1. monoclinic ScZr5C6 in C2/m: r2SCAN meta-GGA mean atomic volume 13.0 A^3/atom
2. TlWF6 in P-1: r2SCAN+U mean atomic volume 16.1 A^3/atom
3. tetragonal Au2InGa3 in P-4m2: r2SCAN meta-GGA mean atomic volume 20.2 A^3/atom
4. C5H9N9O2S in P-1: r2SCAN+rVV10 mean atomic volume 9.6 A^3/atom; vs measured: volume 10.03 Å³/atom (150 K, diffraction)
5. monoclinic RbMnF4·H2O in C2/c: r2SCAN+U mean atomic volume 12.7 A^3/atom; vs measured: volume 12.57 Å³/atom (diffraction)
6. triclinic AgZrF6 in P-1: r2SCAN meta-GGA mean atomic volume 15.5 A^3/atom
7. trigonal NaHgNpBr6 in P312: r2SCAN+U mean atomic volume 32.0 A^3/atom
8. monoclinic Li2CrZr2S6 in C2/m: r2SCAN meta-GGA mean atomic volume 18.8 A^3/atom
9. orthorhombic Na8Bi2Se in Immm: r2SCAN+rVV10 mean atomic volume 27.4 A^3/atom
10. tetragonal K2AgAsO4 in I-4: r2SCAN meta-GGA mean atomic volume 16.8 A^3/atom
11. Ti6IrN in P-1: r2SCAN meta-GGA mean atomic volume 14.8 A^3/atom
12. orthorhombic CaYGa3O7 in Cmm2: r2SCAN meta-GGA mean atomic volume 13.2 A^3/atom
13. orthorhombic Ca2Au3In5 in Cmc21: r2SCAN meta-GGA mean atomic volume 23.2 A^3/atom
14. trigonal NbVC in P3m1: r2SCAN meta-GGA mean atomic volume 12.5 A^3/atom
15. rhombohedral La6SeCl8 in R-3: r2SCAN+rVV10 mean atomic volume 27.7 A^3/atom
16. tetragonal Sr2MgCu4Ga3 in P-4m2: r2SCAN meta-GGA mean atomic volume 19.4 A^3/atom
17. monoclinic Ba2Cu2In in C2/c: r2SCAN meta-GGA mean atomic volume 28.3 A^3/atom
18. tetragonal MgGa6 in P4/mmm: r2SCAN meta-GGA mean atomic volume 18.5 A^3/atom
19. Hg2P2Se6 in C2/c: r2SCAN+rVV10 mean atomic volume 25.5 A^3/atom; vs measured: volume 25.06 Å³/atom (diffraction)
20. orthorhombic Y7Ge3N2 in Cmmm: r2SCAN meta-GGA mean atomic volume 21.5 A^3/atom
21. rhombohedral Rh4ZnGa3 in R-3m: r2SCAN meta-GGA mean atomic volume 13.4 A^3/atom
22. monoclinic Cu6Zn3Ge in P21/m: r2SCAN meta-GGA mean atomic volume 12.5 A^3/atom
23. tetragonal Sr4Fe3WO12 in P4/mmm: r2SCAN+U mean atomic volume 12.1 A^3/atom
24. orthorhombic CaAg10In2 in Fmmm: r2SCAN meta-GGA mean atomic volume 19.8 A^3/atom